CoCuZn₄Hg₄ (Cmm2) | DFT (PBE) | V/N: 21 Å^3/atom
WMoS₂Se₂ (Cm), (100)-plane biaxial strain: +1.5% | GFN1-xTB (tight binding) (remark: doubtful: it relaxed to a cell whose proportions differ from the given one's by over 8%) | V/N: 19 Å^3/atom
TiNb4C2N3 (R3m) | DFT (PBEsol) | V/N: 11 Å^3/atom
TiSiO₄ (titanium orthosilicate) (Cmmm) | DFT (PBEsol) | V/N: 9 Å^3/atom
Au₂CuSn₃ (Cmc2₁), (001)-plane biaxial strain: -1% | PET-OMAD-S (machine-learned potential) | V/N: 21 Å^3/atom
Si₂GeO₆ (C2), uniaxially strained by +0.75% along [100] | PET-OMAD-S (machine-learned potential) | V/N: 13 Å^3/atom
ordered Sn₀.₃₁₂₅Ge₀.₆₈₇₅ (Pm), (001)-plane biaxial strain: +0.8% | GFN1-xTB (tight binding) | V/N: 27 Å^3/atom
Hf₂ZrTiO₈ (Pm), uniaxially strained by -3.6% along [001] | PET-OMAD-S+D3(BJ) (machine-learned potential) | V/N: 11 Å^3/atom
ordered Sn₀.₂₅Si₀.₇₅O₂ (C2/m), ordered C2/m structure | SevenNet-0+D3(BJ) (machine-learned potential) | V/N: 9 Å^3/atom
RbMnSb (P4/nmm) | PBE+U | V/N: 34 Å^3/atom; vs expt.: volume 31.60 Å³/atom (diffraction)
Sr₂InVO₆ (P4/mmm) | DFT (PBEsol) | V/N: 13 Å^3/atom
SiO2 (Fddd) | BKS (force field) | V/N: 14 Å^3/atom; vs expt.: SiO2 (P3221): volume 12.55 Å³/atom (diffraction)
ordered AlP₀.₅As₀.₅ (R3m), pressurized to 1.5 GPa | DFT (PBEsol) | V/N: 21 Å^3/atom
InAuO (Cmme), pressurized to 6 GPa | DFT (PBEsol) | V/N: 18 Å^3/atom
TiVO4 (Cmmm) | DFT (PBEsol) | V/N: 10 Å^3/atom
Mg₃H₄O₅ (P3̄m1), uniaxially strained by -1% along [11̄00] | SevenNet-l3i5+D3(BJ) (machine-learned potential) | V/N: 8 Å^3/atom
Pd4Ga3Si (R3) | PET-MAD-S 1.6 (machine-learned potential) | V/N: 15 Å^3/atom
BaSrSn₂Se₆ (Imm2) | AM05 | V/N: 29 Å^3/atom
β-diplatinum silicide, (0001)-plane biaxial strain: -4.5% | r2SCAN+SOC | V/N: 14 Å^3/atom; vs expt.: unstrained Pt2Si (I4/mmm): volume 15.49 Å³/atom (diffraction)
Hf3WO8 (Cmmm), -1% biaxial strain in the (001) plane | PET-MAD-S 1.6 (machine-learned potential) | V/N: 12 Å^3/atom
Ta2AsP (P-6m2), +3% uniaxial strain along [11-20] | DFT (PBE) | V/N: 17 Å^3/atom
YSc₂In₂N₅ (Amm2) | PET-OMAD-S (machine-learned potential) | V/N: 12 Å^3/atom
InGa2AsSb2 (Cm), +0.8% uniaxial strain along [100] | MACE-MPA-0+D3(BJ) (machine-learned potential) | V/N: 29 Å^3/atom
Cu3AsSe4 (I-42m), at 1.5 GPa | DFT-LDA | V/N: 20 Å^3/atom
nickeline (nickel arsenide) (P6₃/mmc), (0001)-plane biaxial strain: -1.6% | DFT (PBE) | V/N: 14 Å^3/atom; vs expt.: unstrained NiAs (P63/mmc): volume 14.07 Å³/atom (diffraction)
LaTaO₄ (lanthanum tantalate) (Pmn2₁) | DFT (PBE) | V/N: 25 Å^3/atom; vs expt.: LaTaO4 (Cmc21): volume 13.63 Å³/atom (diffraction)
HfNbAlC (P6₃mc) | DFT (PBE) | V/N: 16 Å^3/atom
MgZn₅S₆ (Cm) | DFT (PBE) | V/N: 21 Å^3/atom
D019 Ti3Ga (P63/mmc) | DFT (PBEsol) | V/N: 16 Å^3/atom; vs expt.: volume 16.54 Å³/atom (diffraction)
K2GeBr6 (Fm-3m) | r2SCAN meta-GGA | V/N: 31 Å^3/atom
NaLiTa₂O₆ (Fm3̄m), pressurized to 2.5 GPa | DFT (PBEsol) | V/N: 12 Å^3/atom
ZrNbN₂ (P4/mmm), uniaxially strained by -1.5% along [100] | DFT (PBE) | V/N: 11 Å^3/atom